Simulation summary

## Sr2SnS3Se in #40
GLLB-SC results
theoretical widest gap near the Fermi level: 4.080 eV
theoretical gap between filled and empty levels: 4.080 eV

## Na2CaGeCl6 in #146, selenium dopant on a chlorine site (site 1 of 2), 1 of 24 replaced
DD-r2SCANH results
theoretical widest gap near the Fermi level: 3.026 eV
theoretical gap between filled and empty levels: 2.802 eV
net spin moment of the cell: 1 μB
largest spin moment on one atom: 0.269 μB

## chalcopyrite cadmium tin phosphide in #122, lutetium dopant on a tin site, 1 of 8 replaced
HSE06 results
theoretical widest gap near the Fermi level: 1.405 eV
theoretical gap between filled and empty levels: 0.000 eV
measured: undoped CdSnP2 (chalcopyrite, I-42d): band gap = 1.17 eV (298 K, direct)

## CdZn5SeTe5 in Cm, neutral Se interstitial, 36-atom cell
revPBE0 results
theoretical widest gap near the Fermi level: 2.941 eV
theoretical gap between filled and empty levels: 2.941 eV

## YSeO3F in #14, sulfur dopant on a selenium site, 1 of 4 replaced
HSE12 results
theoretical widest gap near the Fermi level: 6.011 eV
theoretical gap between filled and empty levels: 6.011 eV

## BaGa4O7 in #15, neutral gallium vacancy (site 2 of 2), periodic cell with 24 atoms
HSE06 results
theoretical widest gap near the Fermi level: 1.981 eV
theoretical gap between filled and empty levels: 1.981 eV
net spin moment of the cell: 3 μB
largest spin moment on one atom: 0.847 μB

## double perovskite lanthanum zinc titanate
r2SCAN results
theoretical widest gap near the Fermi level: 3.357 eV
theoretical gap between filled and empty levels: 3.357 eV
measured: band gap = 3.9 eV (powder, diffuse reflectance)

## gadolinium pyrosilicate (Gd2Si2O7) in #12, neutral oxygen vacancy (site 3 of 3), periodic cell with 33 atoms
HSE06 results
theoretical widest gap near the Fermi level: 3.944 eV
theoretical gap between filled and empty levels: 3.944 eV
net spin moment of the cell: 42 μB
largest spin moment on one atom: 6.929 μB

## Cd3Zn3Se2Te4 in P3m1, Mn substituting for Zn (site 2 of 3), 1 in 9
DD-PBE0 results
theoretical widest gap near the Fermi level: 1.009 eV
theoretical gap between filled and empty levels: 1.009 eV
net spin moment of the cell: 5 μB
largest spin moment on one atom: 4.495 μB

## MoSn2O6 in #136
HSE06 results
remark: doubtful
theoretical widest gap near the Fermi level: 1.587 eV

## Cd4STe3 in #25, bismuth dopant on a tellurium site (site 2 of 2), 1 of 12 replaced
HSE06 results
theoretical widest gap near the Fermi level: 0.869 eV
theoretical gap between filled and empty levels: 0.000 eV

## InAl4P5 in #8, magnesium dopant on an indium site, 1 of 5 replaced
HSE06 results
theoretical widest gap near the Fermi level: 2.095 eV
theoretical gap between filled and empty levels: 0.000 eV

## W3MoSSe7 in #6, neutral selenium vacancy (site 3 of 7), periodic cell with 24 atoms
MS-B86bl results
theoretical widest gap near the Fermi level: 0.694 eV
theoretical gap between filled and empty levels: 0.694 eV

## ZrVO4 in #12, neutral interstitial argon atom, periodic cell with 36 atoms
HSE06 results
theoretical widest gap near the Fermi level: 3.044 eV
theoretical gap between filled and empty levels: 3.044 eV
net spin moment of the cell: 6 μB
largest spin moment on one atom: 0.794 μB

## Ba2ZrSnO6 in #225
evGW@r2SCAN results
theoretical widest gap near the Fermi level: 6.494 eV
theoretical gap between filled and empty levels: 6.494 eV
measured: BaZr0.5Sn0.5O3 (alloy, Pm-3m): band gap = 4.2 eV (UV-vis diffuse reflectance at room temperature)

## beta-V2O5 in P21/m, Se substituting for V (4-fold site), 1 in 8
HSE06+D3(BJ) results
theoretical widest gap near the Fermi level: 1.367 eV
theoretical gap between filled and empty levels: 1.222 eV
net spin moment of the cell: 1 μB
largest spin moment on one atom: 0.136 μB
measured: undoped V2O5 (orthorhombic layered (Pmmn)): optical gap = 2.3 eV (single crystal, 300 K, transmission EELS)

## tritin tetroxide (Sn3O4) in #14, tellurium dopant on a tin site (3-fold site), 1 of 12 replaced
TM results
theoretical widest gap near the Fermi level: 0.869 eV
theoretical gap between filled and empty levels: 0.869 eV
measured: Sn3O4 (P21/c): band gap = 2.61 eV (nanostructure, diffuse reflectance)

## germanium nitride (Ge3N4) in #141
DD-r2SCANH results
theoretical widest gap near the Fermi level: 3.698 eV
theoretical gap between filled and empty levels: 3.698 eV

## Ag2Te3Mo3O16 in #5, neutral oxygen vacancy (site 3 of 8), periodic cell with 24 atoms
r2SCANh results
remark: doubtful
theoretical widest gap near the Fermi level: 1.784 eV
measured: undoped Ag2Te3Mo3O16 (C2): band gap = 2.85 eV

## BaTi2AlO6 in Cm, neutral H interstitial, 30-atom cell
HSE06 results
theoretical widest gap near the Fermi level: 1.444 eV
net spin moment of the cell: 2 μB

## MgZrNb2O8 in #3, neutral niobium vacancy (site 2 of 2), periodic cell with 48 atoms
HSE06 results
theoretical widest gap near the Fermi level: 2.182 eV
theoretical gap between filled and empty levels: 2.182 eV
net spin moment of the cell: 5 μB
largest spin moment on one atom: 1.299 μB

## Cu4In3AlSe8 in #1, lead dopant on an indium site (site 1 of 3), 1 of 6 replaced
HSE06 results
theoretical widest gap near the Fermi level: 0.893 eV
theoretical gap between filled and empty levels: 0.000 eV
measured: CuIn0.75Al0.25Se2 (alloy, I-42d): band gap = 1.2 eV (film, optical transmission)

## layered perovskite K2SrTa2O7, sulfur dopant on an oxygen site (site 1 of 3), 1 of 14 replaced
PBEsol results
theoretical widest gap near the Fermi level: 1.596 eV
theoretical gap between filled and empty levels: 1.596 eV
measured: K2SrTa2O7 (I4/mmm): optical gap = 3.8 eV (roughly, at an unstated temperature, by diffuse reflectance, on a powder)

## Cs2TeCl4I2 in #139
HSE06 results
theoretical widest gap near the Fermi level: 2.482 eV
theoretical gap between filled and empty levels: 2.482 eV